Computed values

HSE06 gives CaPtCu₄ [P6̄m2] a density of states within about 0.2 eV of the Fermi level of 0.266 states/eV per atom.

HSE06 predicts that Sc₄Ga₂N [I4/mmm] has a volume of 18.7 Å³/atom.

PBEsol predicts that BiGaWO₆ [P312] has a mean electron effective mass of 0.68 m_e.

PBEsol predicts that ZrPd₃B [Pm3̄m] (remark: without LO-TO splitting) has a highest zone-center phonon frequency of 511 cm-1.

HSE06 gives Cs₂GeCl₅Br [I4mm] a calculated smallest direct gap of 3.074 eV.

PBEsol predicts that spinel CdIn₂O₄ [Fd3̄m] has a volume of 13.9 Å³/atom. In the lab, it shows a volume of 13.75 Å³/atom (diffraction).

r2SCAN gives La₂RhPtGa₆ [Amm2] a bulk modulus of 95 GPa.

MACE-MPA-0 (machine-learned potential) predicts that ZnTl₂SnSb₄ [I4̄2m] has a shear modulus (Hill average) of 12.64 GPa, a Young's modulus (Hill average) of 34.42 GPa, an elastic constant C11 of 51.40 GPa, an elastic constant C12 of 35.58 GPa, an elastic constant C13 of 36.59 GPa and an elastic constant C33 of 51.96 GPa.

PBEsol gives Nb₂MoO₈ [Cm] a calculated band gap of 1.32 eV.

LDA predicts that Hf2NbGa [P4/mmm] has a volume of 18.0 Å³/atom.

r2SCAN gives LiAg₃HfSe₄ [P4̄3m] a volume of 26.4 Å³/atom.

HSE06 predicts that WMoPt₂ [Pmmm] has a density of states within about 0.2 eV of the Fermi level of 0.553 states/eV per atom and a mean Fermi velocity of 5.624 10⁵ m/s.